Calculated properties

trigonal TlTi₃S₆ (P-3m1, #164) by r²SCAN -> average volume per atom 21 A^3/atom
orthorhombic KAg₂NbSe₄ (Ama2, #40) by r2SCAN+rVV10 -> average volume per atom 29 A^3/atom
KClO4 (F-43m) by HSE -> average volume per atom 18 A^3/atom [observed: volume = 17.37 Å³/atom (diffraction)]
kanonaite (MnAlSiO₅) by r2SCAN+U -> average volume per atom 12 A^3/atom
orthorhombic Ba₂BiSb₂ (Immm, #71) by r2SCAN+rVV10 -> average volume per atom 37 A^3/atom [observed: volume = 36.55 Å³/atom (293 K, diffraction)]
monoclinic PrY₃S₆ (P2₁/m, #11) by r2SCAN+rVV10 -> average volume per atom 24 A^3/atom
tetragonal Ti₅Ru₃ (P4/mmm, #123) by r²SCAN -> average volume per atom 15 A^3/atom
triclinic Hf₂MoO₆ (P-1, #2) by r2SCAN+U -> average volume per atom 11 A^3/atom
orthorhombic CdV₂O₆ (Pbcn, #60) by HSEsol -> average volume per atom 11 A^3/atom [observed: CdV2O6 (C2/m): volume = 12.01 Å³/atom (diffraction)]
monoclinic SrAg₃F₆ (P2₁/c, #14) by r²SCAN -> average volume per atom 16 A^3/atom
monoclinic Mg₃In₂S₆ (C2/m, #12) by HSE -> average volume per atom 20 A^3/atom
tetragonal Sr₂Al₇Ge (P4mm, #99) by r²SCAN -> average volume per atom 22 A^3/atom
hexagonal RuZn (P-6m2, #187) by r²SCAN -> average volume per atom 14 A^3/atom
MgZn2Se3 (Cc) by HSE -> average volume per atom 24 A^3/atom
orthorhombic Er₄Ni₃Si (Pmm2, #25) by r²SCAN -> average volume per atom 20 A^3/atom
orthorhombic Ca₂GaSn (Amm2, #38) by r²SCAN -> average volume per atom 28 A^3/atom
eulytine-type Bi₄Ge₃O₁₂ by HSE -> average volume per atom 16 A^3/atom [observed: volume = 15.34 Å³/atom (diffraction)]
NdCdAsO (P4/nmm) by r²SCAN -> average volume per atom 20 A^3/atom
Na3NbO4 (Pmn21) by r2SCAN+U -> average volume per atom 16 A^3/atom [observed: Na3NbO4 (C2/m): volume = 12.25 Å³/atom (300 K, diffraction)]
cubic LiPd₂Sb (Fm-3m, #225) by r2SCAN+rVV10 -> average volume per atom 16 A^3/atom
monoclinic BiAsS₃ (P2₁/c, #14) by HSE06+D3 -> average volume per atom 23 A^3/atom
monoclinic SrZr₅O₁₁ (P2₁/c, #14) by r2SCANh -> average volume per atom 15 A^3/atom
Cu2HgSnSeS3 (Cm) by HSE06+D3 -> average volume per atom 21 A^3/atom
MgNbAg (P4/nmm) by r²SCAN -> average volume per atom 19 A^3/atom